Calculations on RaGe6N8 (Imm2, #44) with r²SCAN yield an average volume per atom of 14 Å³/atom.
With r²SCAN, we obtain for Li3CuF7 (Cm, #8) a valence-band separation Ev1 − Ev2 within the VBM spin channel of 0.19 eV.
As measured, CeSb (field-aligned paramagnetic phase above the 1/3 plateau, Fm-3m) has a saturation moment per atom of 1 μB (single crystal, SQUID magnetometry). With r2SCAN+rVV10, we obtain for CeSb (P4/mmm, #123) a magnetic moment of 0.0 μB/atom.
Calculations on Na6FeF8 (Immm, #71) with HSE yield a theoretical Eg^dir of 3.77 eV.